First-principles data

Q: What does r²SCANh give for monoclinic Cd$_4$SiS$_6$ (Cc, No. 9)?
A: The calculated band gap is 2.60 eV.
Experimentally, Cd4SiS6 (Cc) has a band gap of 2.75 eV (monoclinic).

Task: estimate the PBE result for orthorhombic AuPtPu (Imma, No. 74).
Answer: energy of formation -0.60 eV per atom

Q: What does r2SCAN give for cubic InAgLa$_2$ (Fm$\bar{3}$m, No. 225)?
A: The calculated band gap is 0.00 eV.

Q: What does r2SCAN give for tetragonal NiMn$_3$BaP$_3$ (P4/nmm, No. 129)?
A: The energy of formation is -0.83 eV per atom.

Q: What does r2SCAN give for LaCrO4 (P21/c)?
A: The volume is 13.7 Å³ per atom.

Q: What does r2SCAN give for orthorhombic LiIO$_4$ (Cmmm, No. 65)?
A: The net moment is 0.00 μB per atom.

Task: estimate the the Wannier-Mott model (on r²SCAN's masses and permittivity) result for cubic Mg$_2$KRbF$_6$ (Fm$\bar{3}$m, No. 225).
Answer: binding energy of the exciton by the Wannier-Mott model 1.279 eV and radius of the exciton by the Wannier-Mott model 2.7 Å

Q: What does r2SCAN give for monoclinic UCN (C2/m, No. 12) (remark: the crystal is unstable)?
A: The energy given off in reacting with ice is 3.58 eV per molecule.

Q: What does r²SCAN+rVV10 give for orthorhombic AuNi$_2$CsSe$_4$ (Cmmm, No. 65)?
A: The volume is 27.7 Å³ per atom.

Q: What does HSE06 give for CsICl (I4/mmm)?
A: The calculated band gap is 3.10 eV.

Task: estimate the r2SCAN result for Li2MoO4 (Pmn21) (no spin).
Answer: volume 13.4 Å³ per atom
Measurements on Li2MoO4 (R-3) find a volume of 13.49 Å³/atom (150 K, diffraction).

Q: What does r²SCAN+U (on a learned potential's structures, which DFT didn't relax again where its forces were small, with any size correction from that potential's own relaxations) give for triclinic Mn$_2$LiNaO$_5$ (P$\bar{1}$, No. 2) (ion: Li, by: vacancy, directions: 1)?
A: The migration barrier for Li by vacancies is 0.72 eV.

Task: estimate the r2SCAN result for tetragonal AgKC$_2$ (P4/mmm, No. 123).
Answer: net moment 0.00 μB per atom

Task: estimate the r2SCAN result for cubic Be$_2$IrRh (Fm$\bar{3}$m, No. 225).
Answer: density 12.17 g/cm³, energy above competing phases 2 meV/atom, cohesive energy 5.65 eV/atom and states at Fermi level 0.64 per eV per atom

Q: What does r²SCAN+rVV10 give for 1144-type Fe$_4$SrCsAs$_4$?
A: The volume is 21.6 Å³ per atom.

Task: estimate the r²SCAN+U result for monoclinic V$_8$O$_9$ (Cm, No. 8).
Answer: largest atomic moment 2.13 μB, magnetisation 0.00 T and lead of parallel spins over the best other order -228 meV per magnetic atom